First-principles data

O3 Si1 Zn1 (No. 12), (010)-plane biaxial strain: -2.4% | HSE06@PBE | calculated bandgap: 4.83 eV
O6 Pb2 Sn1 Ti1 (No. 38) | r²SCANh | calculated bandgap: 3.35 eV
ordered Ge0.25Si0.75O2 (No. 150), P321-type order, 12% pairs of dissimilar atoms | HSE06@PBE | calculated bandgap: 5.92 eV
wurtzite AlP (P63mc) | GW (G0W0@LDA) | calculated bandgap: 2.77 eV; vs experiment: AlP (F-43m): band gap = 2.5 eV (300 K)
HfSnO4 (P-4m2) | GW (G0W0@PBE) | calculated bandgap: 2.91 eV
ordered HfS0.4Se1.6 (No. 164), P-3m1-type order, 10% pairs of dissimilar atoms | PBE+D3(BJ) | calculated bandgap: 0.26 eV; vs experiment: HfS0.4Se1.6 (alloy, CdI2-type layered hexagonal, P-3m1): band gap = 1.35 eV (300 K, optical absorption)
B20 CrSi, (001)-plane biaxial strain: +1% | DFT-r2SCAN | calculated bandgap: 0.00 eV; vs experiment: unstrained CrSi (P213): band gap = 0 eV (metallic, no gap)
ordered Na0.25Li0.75H (No. 47), (100)-plane biaxial strain: -0.75% | GW (G0W0@PBE) | calculated bandgap: 5.34 eV
stishovite (SiO2) | HSEsol | calculated bandgap: 7.15 eV; vs experiment: optical gap = 8.75 eV (single crystal, 290 K, optical absorption threshold)
Al1 O3 Y1 (No. 62), uniaxial strain ε = +2% along [001] | HSE06@PBE | calculated bandgap: 7.49 eV
Bi3 Sb1 Se6, sheet | HSE03 | calculated bandgap: 1.11 eV
BaH2 (Fm-3m) | GW (G0W0@LDA) | calculated bandgap: 2.86 eV
B2 N1 P1 (No. 160), (0001)-plane biaxial strain: +2% | GW (G0W0@PBE) | calculated bandgap: 1.38 eV
anatase-type ZrO2, (001)-plane biaxial strain: +2% | DFT-PBEsol | calculated bandgap: 3.64 eV; vs experiment: ZrO2 (phase not stated): band gap = 5.8 eV (gate oxide)
Mo1 S2 Se2 Ta1 (No. 156), (0001)-plane biaxial strain: -2.25% | DFT (LDA) | calculated bandgap: 0.00 eV
Ge2BiSbTeSe4 (Cm), -2.4% biaxial strain in the (100) plane | HSE06@PBE | calculated bandgap: 0.34 eV